| Crystal | Symmetry | Case | Method | Average volume per atom [Å^3/atom] | expt. |
|---|---|---|---|---|---|
| CdZn₂O₃ | P6₃mc, #186 | - | optB88-vdW | 13 | - |
| CuAl | P6̄m2, #187 | - | PET-OMat-S (machine-learned potential) | 14 | CuAl (C2/m): volume = 14.03 Å³/atom (diffraction) |
| SnSi₃C₂Ge₂ | Cm, #8 | -1% [001] uniaxial strain | GFN1-xTB (tight binding) | 17 | - |
| Hf₃Zr₃SiC₂N₃ | Cm, #8 | - | PET-OMat-S (machine-learned potential) | 13 | - |
| LaLuO₃ | P3m1, #156 | -0.8% biaxial strain parallel to (0001) | LDA | 14 | - |
| CsCdClI₂ | Pmmm, #47 | - | PET-OMat-S (machine-learned potential) | 39 | - |
| Ti₂CuAl | P4/mmm, #123 | - | SevenNet-0 (machine-learned potential) | 15 | - |
| LuTaO₄ | P4̄m2, #115 | - | LDA | 11 | LuTaO4 (P2/c): volume = 11.92 Å³/atom (diffraction) |